First-principles data

[DFT-r2SCAN] fluorite-type PtSn2, +3% strain applied along the [111] axis: volume per atom = 22.8 Å3/atom; vs experimental value: unstrained PtSn2 (Fm-3m): volume = 22.25 Å³/atom (diffraction)
[DFT-PBE] Y2B (R-3m): volume per atom = 25.4 Å3/atom
[DFT-r2SCAN] wurtzite InN (P63mc): volume per atom = 15.6 Å3/atom; vs experimental value: volume = 15.39 Å³/atom (diffraction)
[DFT-PBEsol] wurtzite cadmium(II) selenide: volume per atom = 28.2 Å3/atom; vs experimental value: volume = 28.05 Å³/atom (diffraction)
[MEAM (force field)] fcc copper, at p = 4.5 GPa: volume per atom = 11.5 Å3/atom; vs experimental value: Cu (Fm-3m) at ambient pressure: volume = 11.81 Å³/atom (diffraction)
[PET-MAD-S 1.6 (machine-learned potential)] TaMo2Pt (No. 131): volume per atom = 16.0 Å3/atom
[DFT (LDA)] antifluorite dimagnesium silicide: volume per atom = 20.5 Å3/atom; vs experimental value: volume = 21.34 Å³/atom (diffraction)
[DFT-PBE] altaite (lead monotelluride), biaxial ε∥ = +1%, (001) plane: volume per atom = 36.0 Å3/atom; vs experimental value: unstrained PbTe (Fm-3m): volume = 33.61 Å³/atom (298 K, diffraction)
[DFT-PBEsol] scandium monogermanide (ScGe) (No. 63): volume per atom = 18.6 Å3/atom
[CHGNet 0.3.0 (machine-learned potential)] 3R-LaCuO2: volume per atom = 18.2 Å3/atom; vs experimental value: volume = 18.10 Å³/atom (diffraction)
[PET-OMAD-S (machine-learned potential)] ScAuGe (No. 186): volume per atom = 18.2 Å3/atom; vs experimental value: volume = 18.34 Å³/atom (diffraction)
[DFT-PBEsol] Na3LiI4 (Pm-3m): volume per atom = 31.3 Å3/atom
[rev-vdW-DF2] Ta3InC (Pm-3m): volume per atom = 16.2 Å3/atom
[PET-OMAD-S (machine-learned potential)] ordered Cd0.5Hg0.5Se (No. 156): volume per atom = 28.5 Å3/atom
[PBE+D3] rock-salt calcium monosulfide, biaxial ε∥ = -0.8%, (111) plane: volume per atom = 22.5 Å3/atom; vs experimental value: unstrained CaS (Fm-3m): volume = 23.03 Å³/atom (diffraction)
[SevenNet-0 (machine-learned potential)] BeZnS2 (No. 156), -1% strain applied along the [0001] axis: volume per atom = 17.3 Å3/atom
[MACE-MPA-0 (machine-learned potential)] diamond-cubic Ge (Fd-3m), at 2 GPa: volume per atom = 22.8 Å3/atom; vs experimental value: Ge (Fd-3m) at ambient pressure: volume = 22.64 Å³/atom (298 K, diffraction)
[DFT-PBEsol] A15 V3Sn: volume per atom = 14.7 Å3/atom; vs experimental value: volume = 14.99 Å³/atom (diffraction)
[PBEsol+D3(BJ)] caesium auride (CsAu) (No. 221), biaxial ε∥ = -1%, (001) plane: volume per atom = 32.8 Å3/atom; vs experimental value: unstrained CsAu (Pm-3m): volume = 38.71 Å³/atom (diffraction)
[DFT-r2SCAN] zinc-blende boron monophosphide, at p = 20 GPa: volume per atom = 10.5 Å3/atom; vs experimental value: BP (F-43m) at ambient pressure: volume = 11.77 Å³/atom (diffraction)
[SevenNet-l3i5 (machine-learned potential)] vanadium(II) selenide (VSe) (No. 194) (remark: not the ground state): volume per atom = 17.8 Å3/atom; vs experimental value: volume = 16.59 Å³/atom (diffraction)
[PET-OMat-S (machine-learned potential)] cubic barium difluoride, biaxial ε∥ = -1%, (111) plane: volume per atom = 20.4 Å3/atom; vs experimental value: unstrained BaF2 (Fm-3m): volume = 19.86 Å³/atom (diffraction)
[DFT-PBEsol] 2H-SiC (P63mc): volume per atom = 10.3 Å3/atom; vs experimental value: volume = 10.34 Å³/atom (diffraction)
[Stillinger-Weber (force field)] zinc-blende cadmium monosulfide (No. 216), biaxial ε∥ = -1%, (111) plane: volume per atom = 24.5 Å3/atom; vs experimental value: unstrained CdS (F-43m): volume = 24.81 Å³/atom (diffraction)